First-principles data

| compound | space group | system | method | remark | result | experiment |
|---|---|---|---|---|---|---|
| ordered AlP₀.₅As₀.₅ | No. 166 | - | revPBE | - | volume 18 Å3/atom | - |
| InAuO | Cmme | - | PBE | - | DOS within ~0.2 eV of EF 0.058 states/eV per atom | - |
| WSSe | - | 2D form, under an in-plane biaxial strain of -0.75% | Stillinger-Weber (force field) | - | minimum optical phonon frequency ω_min at the Γ point (imaginary modes negative) 201.6 cm⁻¹ | - |
| ordered InP₀.₂₅As₀.₇₅ | No. 25 | biaxial ε∥ = +3.6%, (001) plane | PBE | doubtful | elastic strain energy 14.65 meV per atom | - |
| ordered Ge₀.₂Si₀.₈C | No. 160 | - | PBEsol | - | volume 11 Å3/atom | - |
| epsilon-FeSi | P213 | +0.8% biaxial strain in the (001) plane | HSEsol | doubtful: the k-points may have missed a band edge, or a crossing of bands | theoretical electronic band gap 1.4 eV | unstrained FeSi (ε, B20, P213): band gap = 0.06 eV |
| SnTaS₄ | No. 187 | - | SCAN | - | DOS within ~0.2 eV of EF 0.441 states/eV per atom | - |
| Zr2CN | R-3m | - | SevenNet-l3i5 (machine-learned potential) | without LO-TO splitting | ω_max(Γ) 553 cm⁻¹ | - |
| ordered LiCl₀.₅Br₀.₅ | No. 38 | - | HSE06@PBE | - | theoretical electronic band gap 5.4 eV | - |
| cubic boron arsenide | No. 216 | - | GW (G0W0@PBE) | - | theoretical min. direct gap 4.078 eV | smallest direct gap = 4.12 eV (zinc blende, 300 K, spectroscopic ellipsometry) |
| α-germanium monosulfide | - | uniaxial strain ε = -2% along [010] | GW (G0W0@PBE) | - | theoretical electronic band gap 1.4 eV | unstrained GeS (orthorhombic, Pnma): band gap = 1.65 eV (direct) |
| PtCo₆Mn | No. 123 | - | PBEsol | doubtful | lattice parameter along the a axis 3.529 Å; lattice constant c 7.055 Å; theoretical density 11.41 g/cc; average nearest-neighbour interatomic distance 2.456 Å | - |
| CrRuSr₃O₇ | No. 38 | - | PBE+U | - | volume 13 Å3/atom | - |
| 3C-SiC | F-43m | - | optB88-vdW | - | mh* (harmonic average over directions) 0.504 m₀; Hill-averaged shear modulus GH 195.6 GPa; isotropic Young's modulus in the Voigt–Reuss–Hill (VRH) scheme 448.1 GPa; C11 393.5 GPa; C12 119.1 GPa | hole mass = 0.45 m_e (3C), shear modulus = 168 GPa (β, single crystal, unrelaxed, resolved on {111}<110> slip system, from measured elastic constants), Young's modulus = 410 GPa (3C, polycrystal), C11 = 395 GPa (3C, single crystal), C12 = 146 GPa (β (zincblende)) |
| Al₂CS | No. 156 | - | PBE | - | volume 16 Å3/atom | - |
| Zr₂CaBaO₆ | No. 65 | - | r2SCAN | - | mh* (harmonic average over directions) 1.263 m₀ | - |
| tungsten trisulfide | No. 130 | - | r2SCAN | - | effective mass of electrons 0.68 m₀ | - |
| PbLa₂S₄ | No. 122 | biaxial ε∥ = -1.6%, (110) plane | PBEsol | - | volume 23 Å3/atom | - |
| PdFe₃Li₃O₈ | No. 166 | biaxial ε∥ = +1.6%, (0001) plane | LDA | - | DOS within ~0.4 eV of EF 0.613 states/eV per atom; spin polarization near EF -9.68 %; maximum atom-resolved spin moment 3.815 μ_B | - |
| ordered Hf₀.₅Ti₀.₅Si₂ | No. 38 | - | PET-OMat-S (machine-learned potential) | - | volume 15 Å3/atom | - |
| Ga5ScN6 | P3m1 | on the lattice of Ga5AlN6 | PBE | - | static dielectric constant 11 | - |
| Ni₄Pt₂FeTi | No. 47 | - | PBEsol | doubtful: it includes the strain energy of another functional's geometry | formation energy from the elements -0.4 eV atom⁻¹ | - |
| high-temperature clinoenstatite (magnesium metasilicate) | - | uniaxial strain ε = +1% along [100] | HSE06@PBE | - | theoretical min. direct gap 6.514 eV | unstrained MgSiO3 (enstatite, Pbca): band gap = 8.8 eV (300 K, normal-incidence specular reflectance) |
| zinc metavanadate | No. 5 | - | PBEsol | - | volume 13 Å3/atom | volume = 11.07 Å³/atom (diffraction) |
| thallium hexafluorosilicate | No. 225 | - | r2SCAN | - | mh* (harmonic average over directions) 1.193 m₀ | - |
| HfTi3Si4 | Pmmm | +4.5% biaxial strain in the (010) plane | PBE | doubtful: the k-mesh, or the interpolation on it, may be too coarse | DOS within ~0.2 eV of EF 0.524 states/eV per atom | - |
| Sn₂CuAg₅ | No. 25 | uniaxial strain ε = +0.5% along [010] | r2SCAN | - | DOS within ~0.2 eV of EF 0.259 states/eV per atom; elastic strain energy 0.084 meV per atom; σ (uniaxial, tension positive) 0.369 GPa | - |
| Pb3CdSn2S6 | Cmmm | -0.75% biaxial strain in the (100) plane | PBEsol | - | elastic strain energy 1.491 meV per atom; average in-plane stress (tensile positive) -1.247 GPa | - |
| AlCdZn | No. 99 | uniaxial strain ε = -1% along [110] | PBEsol | - | DOS within ~0.2 eV of EF 0.277 states/eV per atom; mean Fermi velocity ⟨vF⟩ 10.45 10⁵ m/s; elastic strain energy 0.710 meV per atom; σ (uniaxial, tension positive) -0.971 GPa | - |
| HfTiO4 | P21212 | - | LDA | - | theoretical min. direct gap 2.695 eV | - |
| ordered Sn₀.₅Ge₀.₅ | No. 166 | biaxial ε∥ = +3%, (0001) plane | PBEsol | - | εzz (z normal to the (0001) plane) -1.414 % | - |
| manganese disulfide | No. 227 | magnetic moments reversed on every other (001) plane | PBE | - | DOS within ~0.4 eV of EF 0.332 states/eV per atom; maximum atom-resolved spin moment 2.564 μ_B | MnS2 (pyrite, Pa-3): ordered moment = 5 μB (for Mn) |